First-principles data

| crystal | symmetry | method | mean atomic volume [Å3/atom] | lab value |
|---|---|---|---|---|
| titania(B) | - | Buckingham (force field) | 12 | TiO2 (P42/mnm): volume 10.41 Å³/atom (diffraction) |
| SiSn | P-6m2 | DFT (PBEsol) | 27 | - |
| ZnBi | No. 61 | DFT (PBEsol) | 26 | ZnBi (P63mc): volume 33.44 Å³/atom (diffraction) |
| Heusler MnNi₂Sn | No. 225 | PET-OMat-S (machine-learned potential) | 14 | volume 13.85 Å³/atom (diffraction) |
| TiMoSi₂ | No. 31 | DFT (PBEsol) | 14 | - |
| LaYTe₆ | No. 38 | DFT-LDA | 30 | - |
| alpha-Sr₂CrO₄ | - | DFT (PBEsol) | 13 | Sr2CrO4 (Pna21): volume 14.80 Å³/atom (diffraction) |
| M'-yttrium orthotantalate | No. 13 | SevenNet-l3i5 (machine-learned potential) | 13 | volume 12.25 Å³/atom (diffraction) |
| ZrTiSi2 | P21/m | PET-OMAD-S (machine-learned potential) | 16 | - |
| In5AlAsSb5 | P1 | MACE-MPA-0 (machine-learned potential) | 34 | - |
| ZrHf₅N₆ | No. 12 | DFT (PBE) | 12 | - |
| YInGa₂Al₂N₆ | No. 8 | DFT (PBEsol) | 13 | - |
| L12 MgAg₃ | No. 221 | DFT (PBEsol) | 17 | volume 17.34 Å³/atom (diffraction) |
| Zn | Cmcm | DFT (PBEsol) | 14 | Zn (P63/mmc): volume 15.21 Å³/atom (diffraction) |
| KF | Fm-3m | DFT (PBEsol) | 19 | volume 19.11 Å³/atom (diffraction) |
| Hf₄TiSnS₁₂ | No. 2 | PET-OMAD-S+D3(BJ) (machine-learned potential) | 20 | - |
| GeSSe | No. 156 | r2SCAN+D3(BJ) | 21 | - |
| Na₃SbS₄ (sodium tetrathioantimonate) | No. 217 | r2SCAN meta-GGA | 23 | Na3SbS4 (P-421c): volume 23.39 Å³/atom (diffraction) |
| Mg3As2P4 | P-43m | PET-MAD-S 1.6 (machine-learned potential) | 22 | - |
| YScO₃ (yttrium orthoscandate) | No. 148 | MACE-MPA-0 (machine-learned potential) | 13 | - |
| Y3ScGaInN6 | Cm | DFT (PBEsol) | 13 | - |
| pyrite-type palladium disulfide | No. 205 | DFT (PBE) | 18 | PdS2 (Pbca): volume 18.99 Å³/atom (diffraction) |
| TaO₂ (tantalum(IV) oxide) | No. 141 | rev-vdW-DF2 | 12 | TaO2 (I41/a): volume 11.31 Å³/atom (diffraction) |
| NaLiTa₂O₆ | No. 146 | DFT (PBEsol) | 11 | - |